At the PET-OMAD-S+D3(BJ) (machine-learned potential) level, Sn₂PtS₄Se₂ [P3m1, trigonal] shows an average volume per atom of 19.9 Å³ per atom.
At the PBE level, Mg16HoCo12 [I-43m] shows an average volume per atom of 16.1 Å³ per atom.
At the PET-OMat-S (machine-learned potential) level, intermetallic Au₃Cu₃Sn₂ [P6̄m2, hexagonal] (-1% biaxial strain in the (0001) plane) shows an average volume per atom of 17.4 Å³ per atom.
According to SevenNet-0 (machine-learned potential), SrMnO3 [Pm-3m] (remark: not the ground state) has an average volume per atom of 11.7 Å³ per atom. Experimentally, SrMnO3 (P63/mmc) has a volume of 11.64 Å³/atom (diffraction).
At the PBE+D3(BJ) level, WMoS4 [R3m] shows an average volume per atom of 17.3 Å³ per atom.
At the PBEsol level, Zr₄BNS₂ [P3̄m1, trigonal] shows an average volume per atom of 15.2 Å³ per atom.
At the r2SCAN level, the titanium niobium carbide Ti₃Nb₃C₄ [P3̄m1, trigonal] (at 5 GPa) shows an average volume per atom of 12.5 Å³ per atom.
At the PBE+D3(BJ) level, intermetallic Li₃Cd [Fm3̄m, cubic] shows an average volume per atom of 16.7 Å³ per atom.
At the PBE+D4 level, NaCl-type cadmium(II) selenide (started as rocksalt) shows an average volume per atom of 23.0 Å³ per atom. Measurements on CdSe (P63mc) find a volume of 28.05 Å³/atom (diffraction).
According to GFN1-xTB (tight binding), MoSi3C4 [P3m1] has an average volume per atom of 12.0 Å³ per atom.
At the PBE level, SbAl₃N₂P₂ [Pm, monoclinic] (at 20 GPa) shows an average volume per atom of 12.9 Å³ per atom.
According to GFN1-xTB (tight binding), the indium gallium aluminum arsenide InGaAlAs₃ [P3m1, trigonal] (+0.75% uniaxial strain along [11-20]) has an average volume per atom of 23.9 Å³ per atom.
According to SevenNet-l3i5 (machine-learned potential), HfGe₃O₈ [P2/m, monoclinic] has an average volume per atom of 10.5 Å³ per atom.
According to PBEsol, fluorite-type cobalt disilicide [Fm3̄m, cubic] (+1.5% biaxial strain in the (001) plane) has an average volume per atom of 12.6 Å³ per atom. When unstrained CoSi2 (Fm-3m) is measured, the volume is 12.87 Å³/atom (diffraction).
At the PBEsol level, t-hafnium(IV) oxide (+1% uniaxial strain along [001]) shows an average volume per atom of 11.0 Å³ per atom. Experiment gives unstrained HfO2 (P21/c) a volume of 11.53 Å³/atom (diffraction).
At the PET-OMat-S (machine-learned potential) level, In₃PAsSb [Imm2, orthorhombic] shows an average volume per atom of 30.7 Å³ per atom.
At the PBEsol level, PbGe₅C₆ [P3m1, trigonal] shows an average volume per atom of 12.9 Å³ per atom.
According to rev-vdW-DF2, Sn₄SSeTe₂ [Pm, monoclinic] has an average volume per atom of 29.4 Å³ per atom.
At the r2SCAN+rVV10 level, beta-nickel monoaluminide (at 1.5 GPa) shows an average volume per atom of 11.6 Å³ per atom. Experiment gives NiAl (Pm-3m) at ambient pressure a volume of 11.96 Å³/atom (diffraction).
According to PET-OMAD-S (machine-learned potential), the hafnium tin nitride HfSn₅N₈ [F4̄3m, cubic] has an average volume per atom of 13.2 Å³ per atom.
According to PBE, Si₃C₂Ge [Imm2, orthorhombic] (-1% biaxial strain in the (001) plane) has an average volume per atom of 13.2 Å³ per atom.
According to r2SCAN, the thorium technetium silicide ThTc₂Si₂ [I4/mmm, tetragonal] has an average volume per atom of 17.8 Å³ per atom.
According to PBEsol, BST 50/50 [Cm, monoclinic] (-0.5% uniaxial strain along [100]) has an average volume per atom of 12.3 Å³ per atom.
According to LDA, SrNbO₂Se [P4/mmm, tetragonal] has an average volume per atom of 16.7 Å³ per atom.